DFT results

GaAl3N4 (space group Pm) (+2.25% biaxial strain in the (001) plane) was studied in WC, where its calculated smallest direct gap equals 3.129 eV. In the lab, Al0.75Ga0.25N (alloy, wurtzite, P63mc) shows a band gap of 5.25 eV (film, 300 K, deep-UV photoluminescence).
zinc-blende SiC (-3% biaxial strain in the (001) plane, other dimensions held) was studied in PBE, where its calculated smallest direct gap equals 4.559 eV. When unstrained SiC (3C, F-43m) is measured, the smallest direct gap is 6.0 eV (298 K).
zinc-blende GaN (space group F-43m) (at 8 GPa) was studied in GW (G₀W₀@PBE), where its calculated smallest direct gap equals 3.062 eV. When GaN (zincblende, F-43m) at ambient pressure is measured, the band gap is 3.23 eV (direct, modulated photoreflectance).
Within PBE, B6N5Sb (space group R32) is found to have a calculated smallest direct gap of 0.917 eV.
Within HSE06@PBE, HfZrO4 (space group P-4m2) (+3% shear strain between [001] and [110]) is found to have a calculated smallest direct gap of 6.415 eV.
Sn8S7Se (space group Fmm2) was studied in rev-vdW-DF2 (remark: doubtful), where its calculated smallest direct gap equals 0.983 eV.
WMo2S6 (space group Cm) (-0.75% uniaxial strain along [010]) was studied in LAK, where its calculated smallest direct gap equals 1.428 eV.
Within PBEsol+D3, Al2CS (space group P3m1) (-2.4% biaxial strain in the (11-20) plane) is found to have a calculated smallest direct gap of 2.317 eV.
Within HSE06@PBE, MgTaNbO6 (space group P-421m) (-1.6% uniaxial strain along [001]) is found to have a calculated smallest direct gap of 4.369 eV.
Within HSE06@PBE, Cd6S3Se2Te (space group Cm) (+1% uniaxial strain along [100], other dimensions held) is found to have a calculated smallest direct gap of 1.171 eV.
Si2GeO6 (space group C2) (+1.6% biaxial strain in the (010) plane, other dimensions held) was studied in PBE, where its calculated smallest direct gap equals 4.648 eV.
ZrPtS2Se2 (space group P3m1) was studied in optB88-vdW, where its calculated smallest direct gap equals 0.893 eV.
Within PBEsol, Zn2HfGeO6 (space group R3) is found to have a calculated smallest direct gap of 3.029 eV.
A 2D slab of PbSnNF (-1.2% biaxial strain in its plane) was studied in PBEsol (remark: doubtful: the gap is so narrow that the bands may be crossed or inverted), where its calculated smallest direct gap equals 0.564 eV.
cubic LaAlO3 (space group Pm-3m) (-0.8% uniaxial strain along [111]) was studied in HSE06@PBE, where its calculated smallest direct gap equals 5.289 eV. As measured, unstrained LaAlO3 (perovskite, R-3c) has a band gap of 5.6 eV.
InAlSbAs (space group Pmm2) was studied in PBEsol, where its calculated smallest direct gap equals 0.180 eV.
Within B3LYP, 4H-ZnS (started as P63mc) is found to have a calculated smallest direct gap of 3.805 eV. As measured, ZnS (P63mc) has a band gap of 3.85 eV (4H).
Within r²SCAN, vacancy-ordered double perovskite K2SnBr6 (space group Fm-3m) is found to have a calculated smallest direct gap of 1.606 eV.
Within PBEsol, Pb2SnTiO6 (space group P4/mmm) is found to have a calculated smallest direct gap of 1.802 eV.
Within HSE06@PBE, LiAuF6 (space group R-3) (-1.6% biaxial strain in the (0001) plane) is found to have a calculated smallest direct gap of 4.409 eV.
Within HSE06@PBE, Ga2AlN3 (space group Cmc21) (-2.4% biaxial strain in the (001) plane) is found to have a calculated smallest direct gap of 4.103 eV. Experiment gives Ga2AlN3 (alloy, P63mc) a band gap of 4.09 eV (film, photoluminescence peak).
Within HSE06@PBE, MgCdZn2O4 (space group Pm) (+1.6% biaxial strain in the (001) plane, other dimensions held) is found to have a calculated smallest direct gap of 2.197 eV.
Within GW (G₀W₀@PBE), Ca2NH (space group P-3m1) (+4.5% shear strain between [11-20] and [1-100]) is found to have a calculated smallest direct gap of 2.393 eV.
Within HSE06, a 2D slab of GeS is found to have a calculated smallest direct gap of 1.940 eV.
Sc3InN4 (space group C2/m) (at 6 GPa) was studied in HSEsol, where its calculated smallest direct gap equals 2.377 eV.
LiAlH4 (space group P-43m) was studied in HSE06@PBE, where its calculated smallest direct gap equals 6.516 eV.
SnSi3O8 (space group P3m1) (on the lattice of GeSi3O8) was studied in HSE06, where its calculated smallest direct gap equals 5.640 eV.
Within HSE06, BaLa3Sb3S (space group P-6m2) (at 6 GPa) is found to have a calculated smallest direct gap of 1.476 eV.
Within PBEsol, ScInN2 (space group P-6m2) (+3.6% uniaxial strain along [0001]) is found to have a calculated smallest direct gap of 0.497 eV.
PbZrO3 (space group Amm2) was studied in HSE06, where its calculated smallest direct gap equals 4.007 eV.
Within AM05, Rb2ZrF6 (space group P-3m1) is found to have a calculated smallest direct gap of 6.871 eV.
Within HSE06@PBE, Si3Se2O4 (space group C2) is found to have a calculated smallest direct gap of 3.772 eV.